Simulation summary

Si2CN4 (Aea2), -1% strain applied along the [010] axis by WC => harmonic average of the effective mass of holes over crystal directions 1.742 m_0
BaSe2Te (P-421m) by TASK => harmonic average of the effective mass of holes over crystal directions 1.313 m_0
3R-MoS2 (R3m), +2.25% shear strain between [11-20] and [0001] by TASK => harmonic average of the effective mass of holes over crystal directions 0.733 m_0 [expt.: unstrained MoS2 (2H, P63/mmc): hole mass 0.8 m_e (in the basal plane, 20 K, ARPES)]
CdMg2ZnTe4 (Pmm2) by DFT (r2SCAN) => harmonic average of the effective mass of holes over crystal directions 0.336 m_0
Sr2SeI2 (P-3m1) by rev-vdW-DF2 => harmonic average of the effective mass of holes over crystal directions 0.642 m_0, VRH shear modulus G 9.62 GPa, Young's modulus (Voigt–Reuss–Hill average) 24.51 GPa, elastic stiffness coefficient c11 39.39 GPa, elastic stiffness coefficient c12 11.90 GPa
BaIn2B2O7 (Cmcm) by DFT-LDA => harmonic average of the effective mass of holes over crystal directions 1.944 m_0
SrGaSiH (P3m1) by MS2 (remark: doubtful) => harmonic average of the effective mass of holes over crystal directions 0.739 m_0
β-O, under biaxial strain of +2% in the (0001) plane by rVV10 (remark: doubtful) => harmonic average of the effective mass of holes over crystal directions 4.267 m_0
Mg3Cd2ZnTe6 (P3m1) by DFT (r2SCAN) => harmonic average of the effective mass of holes over crystal directions 0.393 m_0, VRH shear modulus G 14.57 GPa, Young's modulus (Voigt–Reuss–Hill average) 38.99 GPa, elastic stiffness coefficient c11 60.14 GPa, elastic stiffness coefficient c12 31.86 GPa
CdSr2O3 (C2/m) by DFT (PBEsol) (remark: doubtful) => harmonic average of the effective mass of holes over crystal directions 1.192 m_0
BaSbAsO6 (P-31m) by DFT-LDA (remark: doubtful) => harmonic average of the effective mass of holes over crystal directions 4.251 m_0
Ba2CrNbO6 (Fm-3m) by WC (remark: not the ground state; doubtful) => harmonic average of the effective mass of holes over crystal directions 2.762 m_0
LiAgAl2Se4 (I-4) by TASK => harmonic average of the effective mass of holes over crystal directions 1.596 m_0
Au3NbS3Se (R3m), on the lattice of Ag3NbS3Se by DFT (PBEsol) => harmonic average of the effective mass of holes over crystal directions 0.474 m_0, VRH shear modulus G 20.50 GPa, Young's modulus (Voigt–Reuss–Hill average) 51.24 GPa, elastic stiffness coefficient c11 60.98 GPa, elastic stiffness coefficient c12 19.53 GPa
AlGeTaO6 (P42nm), ε = +3% along [001], all other strain components zero by DFT (r2SCAN) => harmonic average of the effective mass of holes over crystal directions 1.602 m_0, strain energy per atom 13.52 meV/atom, uniaxial stress (+ tensile, − compressive) 14.57 GPa
CO2-I, at 2 GPa by HSE06+D3 (remark: doubtful) => harmonic average of the effective mass of holes over crystal directions 3.857 m_0
BaSrCl4 (P4/mmm), under biaxial strain of +1.6% in the (110) plane by DFT (r2SCAN) => harmonic average of the effective mass of holes over crystal directions 1.149 m_0, strain energy per atom 3.098 meV/atom, mean in-plane stress σ_∥ (positive = tensile) 1.101 GPa
MgZnO2 (Cm), under biaxial strain of -1.6% in the (001) plane by DFT (PBEsol) (remark: doubtful) => harmonic average of the effective mass of holes over crystal directions 0.955 m_0
Ge2H8N2 (P21/c), at 2 GPa by rVV10 (remark: doubtful: two programs disagree under rVV10) => harmonic average of the effective mass of holes over crystal directions 3.126 m_0
Au2CO3 (P21/m) by TASK => harmonic average of the effective mass of holes over crystal directions 1.510 m_0
C7H5P (Pc), ε = +1% along [010], all other strain components zero by rVV10 (remark: doubtful) => harmonic average of the effective mass of holes over crystal directions 2.477 m_0
HgB2GeO6 (R-3), under biaxial strain of -2.25% in the (11-20) plane by rSCAN => harmonic average of the effective mass of holes over crystal directions 1.737 m_0
Cs2SnPbSe6 (P1) by DFT (PBEsol) => harmonic average of the effective mass of holes over crystal directions 1.621 m_0
WOBr4 (I4), under biaxial strain of -2.25% in the (001) plane, other dimensions fixed by r2SCAN+rVV10 => harmonic average of the effective mass of holes over crystal directions 0.724 m_0, strain energy per atom 3.479 meV/atom, mean in-plane stress σ_∥ (positive = tensile) -0.952 GPa
CsIO3 (R3m), -0.8% biaxial strain in the (0001) plane by BLYP => harmonic average of the effective mass of holes over crystal directions 1.100 m_0, strain energy per atom 0.375 meV/atom, mean in-plane stress σ_∥ (positive = tensile) -0.333 GPa
C4H6 (C2/m), -2.25% biaxial strain in the (001) plane by HISS (remark: doubtful) => harmonic average of the effective mass of holes over crystal directions 1.155 m_0
Sr2HfPtO6 (C2/m) by DFT (r2SCAN) (remark: doubtful) => harmonic average of the effective mass of holes over crystal directions 2.896 m_0
BaSrSn2Se4 (P2/m) by hybrid DFT (HSE06) (remark: doubtful) => harmonic average of the effective mass of holes over crystal directions 0.335 m_0
HgAl2O4 (P-42m) by MS-PBEl (remark: doubtful) => harmonic average of the effective mass of holes over crystal directions 3.245 m_0
C2HgN2Se2 (P21/c), -3% strain applied along the [010] axis by rVV10 => harmonic average of the effective mass of holes over crystal directions 1.173 m_0, strain energy per atom 0.820 meV/atom, uniaxial stress (+ tensile, − compressive) -0.425 GPa
Cs2AgBiCl6 double perovskite (Fm-3m), -0.75% biaxial strain in the (001) plane by GLLB-SC => harmonic average of the effective mass of holes over crystal directions 0.493 m_0
K2BaMnV2O8 (P-3m1), under biaxial strain of +2% in the (11-20) plane by EV93 (remark: doubtful) => harmonic average of the effective mass of holes over crystal directions 8.647 m_0